Simulation summary

Within rev-vdW-DF2, BiAsTe$_{2}$S (space group R3m, #160) is found to have a volume per atom of 28.4 Å^3/atom.

WTe$_{3}$O$_{12}$ (space group R$\bar{3}$, #148) was studied in r2SCAN, where its volume per atom equals 11.8 Å^3/atom.

AgNO$_{3}$ (space group R3c, #161) was studied in HSE06+D3, where its volume per atom equals 13.0 Å^3/atom. In the lab, AgNO3 (Pbca) shows a volume of 12.97 Å³/atom (diffraction).

CuGaAlF$_{7}$ (space group Cc, #9) was studied in r2SCAN+D4, where its volume per atom equals 12.0 Å^3/atom.

BaNiTe2 (space group Cmcm) was studied in r2SCAN, where its volume per atom equals 32.8 Å^3/atom.

Within r2SCAN+U, ZnFe$_{2}$O$_{3}$ (space group F222, #22) is found to have a volume per atom of 12.2 Å^3/atom.

YSc$_{2}$O$_{4}$ (space group Cmcm, #63) was studied in PBEsol, where its volume per atom equals 11.6 Å^3/atom.

AuCa₄Te₃ (space group Pm3̄m, no. 221) was studied in r2SCAN, where its volume per atom equals 31.4 Å^3/atom.

IrSiSe (space group P2$_{1}$/c, #14) was studied in r2SCAN, where its volume per atom equals 17.4 Å^3/atom.

Li$_{2}$PbMg$_{3}$O$_{6}$ (space group C2/m, #12) was studied in r2SCAN, where its volume per atom equals 9.9 Å^3/atom.

Pt$_{5}$Si$_{3}$ (space group Amm2, #38) was studied in PBEsol, where its volume per atom equals 15.6 Å^3/atom.

In$_{2}$TiS$_{5}$ (space group C2/m, #12) was studied in r2SCAN+rVV10, where its volume per atom equals 22.0 Å^3/atom.